Calculated properties

HSE06 with spin-orbit coupling gives NaBi₃O₈ (space group C2/m) a calculated band gap of 0.87 eV.
DFT-r2SCAN gives Co2MoAl (space group Fm-3m) a bulk elastic modulus of 218 GPa.
DFT-PBEsol predicts that CaRe9Ru50 (space group P-62m) has a calculated band gap of 0.00 eV.
DFT-r2SCAN gives AlV₃O₆ (space group R-3) a formation enthalpy of -2.76 eV/atom.
r2SCAN+U+rVV10, without spin-orbit coupling, over all directions gives LiCa₂Mg₁₂Ni₄AlO₂₀ (space group Cm) a conduction-band effective mass of 2.83 m_0.
DFT-r2SCAN gives PdAlO₄ (space group I4₁md) a mass density of 5.60 g/cm^3, a formation energy with respect to competing phases of 101 meV per atom, an energy of cohesion of 4.68 eV/atom and a density of states at the Fermi level of 0.13 per eV per atom.
DFT-r2SCAN predicts that Ta₃Cr₃C (space group Fd-3m) has a mass density of 12.58 g/cm^3, a formation energy with respect to competing phases of 90 meV per atom, an energy of cohesion of 6.17 eV/atom and a density of states at the Fermi level of 0.14 per eV per atom.
DFT-PBEsol predicts that ScTi₅NbN₇ (space group R-3m) has a magnetic moment per atom of 0.00 μB per atom.
DFT-r2SCAN gives NbCr₂C₂ (space group Cmcm) a magnetic moment per atom of 0.00 μB per atom.
DFT-HSE06 gives CuMgHgInTe4 (space group I-4) a cell volume per atom of 32.5 Å³/atom.
DFT-r2SCAN gives PdHfTi₂S₆ (space group P312) a formation enthalpy of -1.43 eV/atom.
DFT-r2SCAN gives YNiGa₃Ge (space group I4mm) a mass density of 6.86 g/cm^3, a formation energy with respect to competing phases of 24 meV per atom, an energy of cohesion of 4.06 eV/atom and a density of states at the Fermi level of 0.36 per eV per atom.
DFT-r2SCAN predicts that NiAu₂Pb₆ (space group P-62m) has a mass density of 12.66 g/cm^3, a formation energy with respect to competing phases of 61 meV per atom, an energy of cohesion of 3.15 eV/atom and a density of states at the Fermi level of 0.37 per eV per atom.
DFT-r2SCAN gives Li₂PtGa (space group P6₃/mmc) a cell volume per atom of 15.7 Å³/atom. Experiment gives Li2PtGa (F-43m) a volume of 13.97 Å³/atom (diffraction).
DFT-r2SCAN gives NaZr₃Se₆ (space group P-31m) a cell volume per atom of 27.3 Å³/atom.
r2SCAN+U predicts that the (201) surface of CuNi4O5 (space group C2/m) has an ionization potential (IP) of 4.93 eV.
DFT-r2SCAN predicts that the (0001) surface of Ba3Sn2Te6 (space group R-3c) has a surface energy per unit area of 0.27 J/m^2.
r2SCAN+rVV10 gives LaGaSiO (space group R3m) a magnetic moment per atom of 0.00 μB per atom.
DFT-r2SCAN gives Lu₂ReRu₃ (space group P6₃/mmc) a cell volume per atom of 17.2 Å³/atom.
r2SCAN+rVV10 gives Hf₇O₁₁N₂ (space group P1) a bulk elastic modulus of 237 GPa.
DFT-PBEsol predicts that CoPt4 (space group I4/mmm) has a bulk elastic modulus of 274 GPa.
r2SCAN+rVV10 predicts that Cs3Rb12Ga(BF4)Br9Cl6 (space group R3m) has a magnetic moment per atom of 0.00 μB per atom.
DFT-r2SCAN gives HfTiIr2 (space group P4/mmm) a magnetic moment per atom of 0.00 μB per atom.
r2SCAN+rVV10 gives the (132) surface of BaAuInS3 (space group Cmcm) a surface energy per unit area of 0.44 J/m^2.
r2SCAN+rVV10 gives the (11-24) surface of CsRbPt (space group P63/mmc) (remark: perhaps lowered by a distortion) a surface energy per unit area of 0.34 J/m^2.
DFT-r2SCAN predicts that CsRhPtGe₂ (space group I-4m2) has a shear modulus of 25.4 GPa and a tensile modulus of 64 GPa.
r2SCAN+rVV10 gives Cd2Ga2Te5 (space group C2) a magnetic moment per atom of 0.00 μB per atom.
r2SCAN+U+rVV10 predicts that the (081) surface plane of Cu₂O (copper(I) oxide) (space group Cmme) has a surface energy per unit area of 0.85 J/m^2.
DFT-r2SCAN predicts that Li₃Ni₂Zn₈ (110) (space group I-43m) (remark: on (110), with the saddle 0.05 eV below the gas) has a H₂O dissociation barrier starting from the gas-phase molecule at the r2SCAN level of 0.00 eV.
r2SCAN+rVV10 gives CdBeS₂ (space group I-42d) a cell volume per atom of 18.8 Å³/atom.
DFT-r2SCAN predicts that Lu3SiC (space group Cmcm) (remark: the magnetic order is undecided) has a magnetic moment per atom of 0.22 μB per atom.
DFT-HSE06 predicts that AgGePH₃Br₃ (space group Cc) has a magnetic moment per atom of 0.00 μB per atom.